We ran DFT-PBEsol on Se_Sb in In7As5Sb2 [C2/m] (sublattice concentration 1/4) and found that its lattice parameter along the a axis is 7.003 Å, its lattice parameter b is 28.69 Å, its lattice constant c is 4.035 Å, its average distance from the dopant site to its 6 nearest neighbors is 2.880 Å and its change in cell volume per atom is -1.033 %.
When Sn_Sb in LiTl2SbCl6 [C2/m] (sublattice concentration 1/4) is calculated with DFT (r2SCAN), the total spin moment m_s of the cell is 1 μ_B and the largest local magnetic moment (spin contribution) is 0.304 μ_B.
When PdPtSn [P-62m] is calculated with HSE12s (remark: doubtful), the near-Fermi-level density of states (DOS, window half-width ≈ 0.4 eV) is 0.223 states/eV per atom.
When S_N (next to 6 Ti) in HfTi2N3 [P4/nmm] (sublattice concentration 1/24) is calculated with DFT (LDA), the near-Fermi-level density of states (DOS, window half-width ≈ 0.4 eV) is 0.391 states/eV per atom.
We ran rSCAN on La2ScAlO6 [R-3] (remark: doubtful: it includes the strain energy of another functional's geometry) and found that its mixing enthalpy with respect to R-3c LaAlO3 and R-3c LaScO3 is 7.864 meV/atom.
We ran MS-B86bl on the (11-20) surface of PtPdSi4 [R-3m] (8.2 Å film) and found that its near-Fermi-level density of states (DOS, window half-width ≈ 0.2 eV) is 0.215 states/eV per atom.
When MgY2Sc [P4/mmm] is calculated with DFT-PBEsol, the V/N is 27.1 Å³ per atom.
We ran DFT-PBEsol on a (100)-oriented surface of Ni3In [I4/mmm] (t_film = 3.8 Å) and found that its net magnetic moment μ is 0.28 μB/atom.
We ran HSEsol on the (110) surface of Mn2Fe3Pd3Ni2 [P4mm] (5.7 Å film) (remark: not the ground state) and found that its near-Fermi-level density of states (DOS, window half-width ≈ 0.2 eV) is 0.260 states/eV per atom and its largest local magnetic moment (spin contribution) is 4.540 μ_B.
We ran hybrid DFT (HSE06) on P_Te in Zr6RuTe2 [P31m] (sublattice concentration 1/6) and found that its energy of substitution is -0.84 eV.
When a (10-10)-oriented surface of Sc2Hf3N4 [P-3m1] (t_film = 8.3 Å) is calculated with DFT (r2SCAN), the near-Fermi-level density of states (DOS, window half-width ≈ 0.2 eV) is 0.443 states/eV per atom.
When a (010)-oriented surface of SnZrS3 [Pnma] (t_film = 5.5 Å) is calculated with DFT (r2SCAN), the ionization potential (IP) is 6.02 eV.
We ran RS-DDH on LaLuTa2N4O2 [Fmm2] and found that its calculated energy band gap is 1.70 eV.
When V_Te× (site 3 of 5) in ordered W0.75Mo0.25S0.75Te1.25 [P1] (24-atom supercell, referenced to the pure elements) is calculated with rVV10, the formation energy is 2.19 eV.
When the (101) surface of CuAl5 [P4/mmm] (10.9 Å film) is calculated with HISS (remark: doubtful: it includes the strain energy of another functional's geometry), the surface formation energy is 1.18 J m⁻².
When a (110)-oriented surface of Ir5CuAl4 [P4/mmm] (t_film = 8.4 Å) is calculated with DFT (LDA) (remark: doubtful: it includes the strain energy of another functional's geometry), the surface formation energy is 2.77 J m⁻².
We ran DFT (r2SCAN) on the (100) surface of TaAl [I41/amd] (9.8 Å film) and found that its near-Fermi-level density of states (DOS, window half-width ≈ 0.2 eV) is 0.678 states/eV per atom.
We ran DFT (LDA) on a (11-20)-oriented surface of K3Cl2I [P-3m1] (t_film = 11.4 Å) (remark: doubtful: it includes the strain energy of another functional's geometry) and found that its surface formation energy is 0.29 J m⁻².
When alpha-Al2O3 [R-3c] is calculated with hybrid DFT (HSE06), the calculated widest gap in the density of states around E_F is 8.137 eV and the calculated energy of the lowest unoccupied state relative to the highest occupied state is 8.137 eV. Experiment gives it a band gap of 8.8 eV (α, direct).
We ran DFT (r2SCAN) on Ir_Ti× in Ti2IrAl3 [P63/mmc] (36-atom supercell, referenced to the pure elements) and found that its formation energy is 0.27 eV.
When SiC [P42/mnm] is calculated with N12, the conduction-band effective mass is 0.37 m₀. Experimentally, SiC (α, P63mc) has an electron mass of 0.6 m_e (averaged effective mass).
We ran vdW-DF-C09 on ordered RbLiZn0.5Cd0.5Se2 [C222] and found that its E_form is -1.14 eV per atom.
When V5Ru6Zn [Cmmm] is calculated with r2SCAN+SOC, the near-Fermi-level density of states (DOS, window half-width ≈ 0.4 eV) is 1.020 states/eV per atom.
We ran hybrid DFT (HSE06) on a (0001)-oriented surface of CoNi2Al4 [R-3m] (t_film = 19.4 Å) and found that its calculated energy band gap is 0.00 eV.
When a neutral Sb vacancy (site 1 of 2) in Al4PAsSb2 [R3m] (32-atom cell) is calculated with DFT (LDA) (remark: doubtful: the moment doesn't fit the electron count, so bands are partly filled on this k-mesh), the total spin moment m_s of the cell is 0.555 μ_B and the largest local magnetic moment (spin contribution) is 0.133 μ_B.
We ran MACE-MPA-0 (machine-learned potential) on beta-MgAgSb and found that its V/N is 22.4 Å³ per atom. Experimentally, MgAgSb (I-4c2) has a volume of 22.27 Å³/atom (diffraction).
We ran DFT (r2SCAN) on a (110)-oriented surface of TaMn2Ge [Fm-3m] (t_film = 6.2 Å) and found that its net magnetic moment μ is 1.41 μB/atom.
We ran DFT (r2SCAN) on Ge_C× in Sc4InGeC2 [P-6m2] (calculated in a cell of 32 atoms) and found that its near-Fermi-level density of states (DOS, window half-width ≈ 0.4 eV) is 0.425 states/eV per atom.
When a slab cut parallel to the (11-20) plane of KZnP (roughly 8 Å in thickness, outermost K sites occupied by Rb) is calculated with N12, the ionization potential (IP) is 3.19 eV.
We ran r2SCAN+SOC on Y substituting for Nb in AlB2-type NbB2 [P6/mmm] (12.5% Y) and found that its near-Fermi-level density of states (DOS, window half-width ≈ 0.4 eV) is 0.310 states/eV per atom.
We ran hybrid DFT (HSE06) on NaMg2InSe4 [Ama2] and found that its strong-absorption onset (α = 10 μm⁻¹) is 3.557 eV, its R at 589 nm is 15.90 %, its refractive index at a wavelength of 589 nm is 2.326, its extinction coefficient at 589 nm is 0.014, its refractive index at a wavelength of 193 nm is 2.496 and its extinction coefficient at 193 nm is 1.426.
We ran vdW-DF-cx on Si_Ga (next to 4 N) in Ga2NP [R3m] (sublattice concentration 1/16) (remark: doubtful: it includes the strain energy of another functional's geometry) and found that its energy of substitution is -0.05 eV.